According to WC, fcc Ag has a mean Fermi velocity of 14.41 10⁵ m/s, a shear modulus (Hill average) of 34.01 GPa, a Young's modulus (Hill average) of 93.03 GPa, an elastic constant C11 of 137.5 GPa, an elastic constant C12 of 106.9 GPa and an elastic constant C44 of 57.52 GPa. When it is measured, the shear modulus is 30.3 GPa (fcc), the Young's modulus is 76 GPa (fcc, annealed), the C11 is 124 GPa (A1, single crystal, 298 K, adiabatic), the C12 is 93.4 GPa (A1, single crystal, 298 K, adiabatic) and the C44 is 46.1 GPa.